Simulation summary

- stannite Cu2CdSiTe4: HSE06 V/N 28 Å³ per atom
- Ag2CuPS4 (space group I-4): LDA ΔHf -0.3 eV per atom
- SrLaRh2N2 (space group P-4m2): r2SCAN average DOS within approximately ±0.2 eV of the Fermi level 0.330 states/eV per atom
- GaAl2N3 (space group P3m1), +1% biaxial strain in the (0001) plane: MS-PBEl calculated E_gap 3.1 eV [lab value: GaAl2N3 (alloy, P63mc): band gap 4.87 eV (film, optical transmittance and reflectance)]
- InGa3Al2P6 (space group P3m1): MACE-MPA-0 (machine-learned potential) V/N 22 Å³ per atom
- ordered Ge0.6Si0.4 (space group R-3m), (0001)-plane biaxial strain: +4.5%: r2SCAN (remark: without LO-TO splitting) highest Γ-point phonon frequency 426 cm⁻¹
- LaNiSi (space group I41md): HSE06 V/N 20 Å³ per atom
- ordered InSe0.75S0.25 (space group R3m), (0001) in-plane biaxial strain of +2%, no out-of-plane cell relaxation: optB86b-vdW calculated smallest direct gap 0.232 eV